Calculated properties

Q: What does r2SCAN+D4 give for BaAlAs2O8 (#164)?
A: The ΔHf is -2.04 eV per atom.

Q: What does HSE06 give for ordered Ge0.25Si0.75 (#51) (+2% uniaxial strain along [100])?
A: The calculated direct band gap is 0.918 eV.

Task: estimate the r2SCAN result for Nb3B4 (Immm) (-2.4% biaxial strain in the (100) plane, other dimensions held).
Answer: lowest Γ-point phonon frequency excluding acoustic modes (imaginary reported as negative) 207.5 1/cm

Q: What does MACE-MPA-0 (machine-learned potential) give for ordered Ba0.5Sr0.5Te (#166) (+1.5% uniaxial strain along [11-20])?
A: The total energy per atom referenced to zero strain is 1.179 meV atom⁻¹ and the σ_uniaxial (tensile > 0) is 0.616 GPa.

Task: estimate the LDA result for calcium monoaluminate (#63).
Answer: calculated band-gap energy 4.41 eV

Task: estimate the PBE0 result for In2GaSb3 (P3m1).
Answer: calculated direct band gap 0.667 eV

Task: estimate the PBEsol result for Sc3Te (#63) (remark: without LO-TO splitting).
Answer: highest Γ-point phonon frequency 247 1/cm

Q: What does HSE06 give for Cs2Al2P2S (#12) (+2% biaxial strain in the (001) plane)?
A: The distance from Cs to its farthest first-shell neighbor is 3.381 angstrom and the relative change in the (001) interplanar spacing is -1.306 %.

Task: estimate the PET-MAD-S 1.6 (machine-learned potential) result for Cs2HgPo2 (#12) (remark: doubtful: it relaxed to a cell whose proportions differ from the given one's by over 8%).
Answer: ΔHf -0.79 eV per atom

Task: estimate the MS-PBEl result for CoAsS4 (#12).
Answer: orientationally averaged effective hole mass (harmonic average) 0.800 m_e

Q: What does PBEsol give for ordered AlW0.5Mo0.5 (#99)?
A: The electrical resistivity at 300 K is 14.7 micro-ohm cm.

Task: estimate the HSE06 result for Ca2VO4 (#227).
Answer: net magnetization 0.14 Bohr magnetons per atom

Q: What does vdW-DF-cx give for In2AsPSe8 (P1) (remark: doubtful: the gap is so narrow that the bands may be inverted)?
A: The orientationally averaged effective hole mass (harmonic average) is 0.507 m_e.

Q: What does HISS give for Rb2TeO3 (P321)?
A: The mean atomic volume is 23.0 Å³/atom.
When Rb2TeO3 (C2/m) is measured, the volume is 22.73 Å³/atom (diffraction).

Q: What does r2SCAN give for SrCa3TeS3 (#38)?
A: The mean atomic volume is 26.6 Å³/atom.

Task: estimate the r2SCAN result for cadmium metavanadate (#38) (remark: doubtful).
Answer: orientationally averaged effective hole mass (harmonic average) 2.001 m_e

Q: What does HSE06 give for CdMg4O5 (I-4m2) (+4.5% shear strain between [001] and [100])?
A: The calculated direct band gap is 3.332 eV.

Q: What does MACE-MPA-0 (machine-learned potential) give for AuAl6Si2 (#189)?
A: The G_VRH is 17.24 GPa, the Hill Young's modulus EH is 48.63 GPa, the elastic stiffness coefficient c11 is 120.6 GPa, the elastic stiffness coefficient c12 is 83.56 GPa, the elastic stiffness coefficient c13 is 73.39 GPa and the elastic stiffness coefficient c33 is 114.9 GPa.

Task: estimate the PBEsol result for Ge2SnTe3S (#8).
Answer: average distance d_avg from Te to the 4 nearest atoms 2.951 angstrom and average distance d_avg from S to the 4 nearest atoms 2.586 angstrom

Task: estimate the vdW-DF2 result for Si7C (#25) (-2.4% uniaxial strain along [100]).
Answer: calculated band-gap energy 0.00 eV

Q: What does HSE06 give for chalcopyrite zinc germanium diarsenide?
A: The calculated direct band gap is 0.974 eV.
Measurements on ZnGeAs2 (I-42d) find a band gap of 1.15 eV (chalcopyrite, at Γ).

Task: estimate the GLLB-SC result for zinc telluride (#216) (-0.8% uniaxial strain along [111]).
Answer: calculated direct band gap 1.925 eV
As measured, unstrained ZnTe (F-43m) has a band gap of 2.39 eV (2 K).

Q: What does TPSS give for Ba2NiSbO6 (#225) (remark: doubtful: the average over energy may be far from the value at the Fermi level itself, and can even change the other way)?
A: The DOS within ~0.4 eV of EF is 0.250 states/eV per atom.

Q: What does PBEsol give for HfRu2B2 (#139) (at 8 GPa)?
A: The lowest Γ-point phonon frequency excluding acoustic modes (imaginary reported as negative) is 132.2 1/cm.